Calculated properties

- Pd2GeSi (Pmn21), (100) surface, 5.2 Å film: DFT (r2SCAN) N(E) within ~0.2 eV of EF 0.369 states/eV per atom
- corundum-type In2O3 (R-3c), (0001) surface, 7.3 Å film: DFT (LDA) ionization potential 7.36 eV; vs experiment: In2O3 (Ia-3): ionisation energy = 8.15 eV
- argutite (germania): PBE+D3(BJ) (remark: doubtful: it includes the strain energy of another functional's geometry) formation enthalpy -1.72 eV per atom; vs experiment: formation enthalpy = -580.1 kJ/mol, or -2.004 eV/atom (298.15 K)
- trigonal YScInN₃ (P3m1), (11-20) surface, 10.1 Å film: DFT (PBE) nearest-neighbor distance averaged over all atoms 2.182 Å, distance between the top and bottom atomic planes of the slab 8.591 Å, shortest interatomic distance 2.047 Å
- monoclinic Bi₂BrI₅ (Cm): PBE+D3(BJ) average spacing between adjacent layers 6.871 Å
- tetragonal PbS (lead(II) sulfide) (I4/mmm), phosphorus-on-sulfur substitution (PS), under -0.5% of biaxial strain in the (001) plane, 1 in 16: DFT (PBE) a 4.228 Å, c lattice constant 5.998 Å, average bond length at the dopant site (6 nearest neighbors) 2.935 Å, atomic volume change ΔΩ/Ω0 -0.305 %
- rhombohedral B₂NP (R3m), (11-20) surface, 8.6 Å film: DFT (r2SCAN) electron affinity (EA) 4.43 eV
- monoclinic MoWSe₄ (C2/m), sheet, 2 layers: rev-vdW-DF2 ionization potential 5.03 eV
- As₂Se₂S, sheet: HSEsol calculated energy band gap 2.71 eV
- hexagonal BN (boron nitride) (P-6m2), sulfur-on-nitrogen substitution (SN) (site 1 of 2), 1 in 18: rev-vdW-DF2 (remark: doubtful: the cell's symmetry or starting geometry may have kept it from a lower structure) maximum atom-resolved spin moment 0.092 μ_B
- PtS₂ (platinum disulfide), aluminum-on-platinum substitution (AlPt) in a sheet, 14.3% Al: DFT (PBE) workfunction 6.42 eV
- monoclinic Mo₂SSe₃ (P2₁/m), sheet, 2 layers: vdW-DF (remark: doubtful) electron effective mass m* 0.99 mₑ
- 2H-molybdenum ditelluride (P6₃/mmc), sheet, 2 layers: rev-vdW-DF2 calculated energy band gap 0.99 eV; vs experiment: MoTe2 (P63/mmc): optical gap = 1.15 eV (film, 2 layers, 2 K, photoluminescence)
- spinel Y₂MgS₄ (Fd-3m): PET-OMat-S+D3(BJ) (machine-learned potential) polycrystalline longitudinal sound velocity 5.472 km s⁻¹, shear sound speed (polycrystalline) 2.709 km s⁻¹, θD^el 313.6 K
- trigonal AlGaN₂ (P3m1), (11-20) surface, 4.8 Å film: DFT (PBE) ionization potential 5.44 eV
- tetragonal Ti₃CN₂ (I4/mmm), neutral titanium vacancy (VTi) (next to 4 C and 2 N), 30-atom cell: DFT (r2SCAN) average outward displacement of the defect's nearest neighbors 0.053 Å, maximum host-atom displacement 0.100 Å
- orthorhombic Ga₃AsSb₂ (Imm2), (010) surface, 12.9 Å film: PBE+D3(BJ) (remark: doubtful: it includes the strain energy of another functional's geometry) surface energy per unit area 0.67 J/m^2
- C40 tantalum disilicide, (0001) surface, 13.1 Å film: DFT (PBE) (remark: doubtful: it includes the strain energy of another functional's geometry) surface energy per unit area 2.38 J/m^2
- monoclinic GaAlO₃, neutral oxygen vacancy (VO) (next to 1 Al and 3 Ga), 30-atom cell: DFT (PBEsol) calculated largest energy gap near the Fermi level 2.562 eV, calculated energy gap between occupied and unoccupied states 2.562 eV; vs experiment: GaAlO3 (alloy, R-3c): band gap = 6.45 eV (film, XPS energy-loss onset)
- trigonal InAlP₂ (P3m1), (11-20) surface, 6.0 Å film: DFT (LDA) calculated minimum vertical band gap 1.310 eV; vs experiment: Al0.5In0.5P (alloy, F-43m): smallest direct gap = 2.69 eV (film, 5 K)
- MoReS4 (Cm), sheet, 1 layer: WC workfunction 4.54 eV
- rhombohedral SnGeTe₂ (R3m), (11-20) surface, 4.3 Å film: DFT (PBEsol) nearest-neighbor distance averaged over all atoms 2.832 Å, distance between the top and bottom atomic planes of the slab 2.323 Å, shortest interatomic distance 2.761 Å
- monoclinic MnSe (manganese selenide) (C2/m), iodine-on-selenium substitution (ISe), under +2% of biaxial strain in the (11-20) plane, 1 in 18: BLYP (remark: doubtful) total spin moment ms of the cell 0.000 μ_B, maximum atom-resolved spin moment 4.272 μ_B
- C54-titanium disilicide, (010) surface, 6.1 Å film: DFT (LDA) (remark: doubtful: it includes the strain energy of another functional's geometry) surface energy per unit area 2.31 J/m^2
- rhombohedral Sc₃In₂GaN₆ (R3): DFT (PBE) formation enthalpy -0.84 eV per atom
- rhombohedral MgPbO₃ (R3c), copper-on-magnesium substitution (CuMg), 1 in 8: DFT (PBEsol) a 5.408 Å, c lattice constant 14.34 Å, average bond length at the dopant site (6 nearest neighbors) 2.083 Å, atomic volume change ΔΩ/Ω0 -0.108 %
- tetragonal CuSnO₂ (P4mm), sheet, 4 layers: PBE+D3(BJ) nearest-neighbor distance averaged over all atoms 2.030 Å, thickness between the outermost atoms 14.12 Å, average spacing between adjacent layers 4.194 Å
- rhombohedral InGaS₃ (R3c): DFT (PBEsol) B0 87 GPa
- T′-Nd2CuO4 (I4/mmm), (100) surface, 3.9 Å film: MACE-MPA-0 (machine-learned potential) surface energy per unit area 0.94 J/m^2
- monoclinic Ge₃Si₃N₈ (Pm): DFT (PBE) a 7.871 Å, cell length b 3.017 Å, c lattice constant 7.902 Å
- Si5C2Ge3 (I-4m2), (100) surface, 3.6 Å film: rev-vdW-DF2 ionization potential 4.59 eV
- monoclinic In₄Se₃S (Pm), sheet, 2 layers: PBE+D3(BJ) electron effective mass m* 0.17 mₑ